HSE06 run on BO8Si3Tl (P-1) finished: calculated energy gap = 5.74 eV
HSE06 run on AuBi2O5 (P4/ncc) finished: calculated energy gap = 0.00 eV
HSE06 run on AlKP2S7 (C2) finished: calculated energy gap = 3.68 eV
HSE06 run on ThCr2Si2-type Pd2Sb2Sr finished: calculated energy gap = 0.00 eV; vs measured: band gap = 0 eV (a metal, no gap)
r²SCAN+rVV10 run on CsCeSnSe3 (P21/m) finished: calculated energy gap = 0.39 eV
r²SCAN run on Al5CrHf (P4/mmm) finished: calculated energy gap = 0.00 eV
HSE06 run on RbDy2CuSe4 (Cmcm) (remark: 4f levels left out) finished: calculated energy gap = 1.68 eV
HSE06 run on SrLa2IrO6 (P21/c) finished: calculated energy gap = 1.62 eV
r²SCAN run on CaEr2S4 (Pnma) (remark: 4f levels left out) finished: calculated energy gap = 1.91 eV
HSE06 run on MgS4ScV (Imma) finished: calculated energy gap = 1.93 eV
HSE06 run on H4Hg3Sn (P-1) finished: calculated energy gap = 0.00 eV
r²SCAN run on Al2MgSc4Zn (R-3m) finished: calculated energy gap = 0.00 eV
HSE06 run on Ni3S8Ta2 (Pbam) finished: calculated energy gap = 1.09 eV
r²SCAN run on O12P4RbYb (P21/c) finished: calculated energy gap = 1.09 eV
HSE06 run on BaBrCaP (R3m) finished: calculated energy gap = 2.07 eV
r²SCAN+rVV10 run on Ba3PtSr (C2/m) finished: calculated energy gap = 0.00 eV
HSE06 run on NaSnVO5 (C2/c) finished: calculated energy gap = 3.82 eV
HSE06 run on GeS5Y6 (C2/m) finished: calculated energy gap = 0.00 eV
HSE06 run on AgSiTeO6 (C2/c) finished: calculated energy gap = 2.11 eV
r²SCAN+rVV10 run on Cs3AcSb2Te6 (C2/m) finished: calculated energy gap = 1.81 eV
HSE06 run on Na3SnAs3 (Cm) finished: calculated energy gap = 0.00 eV
HSE06 run on W4O10(PO4) (P212121) finished: calculated energy gap = 0.00 eV
HSE06 run on Cu2HgGeTeSe3 (Cm) finished: calculated energy gap = 0.46 eV
r²SCAN+rVV10 run on Hf4InTe8 (R-3m) finished: calculated energy gap = 0.00 eV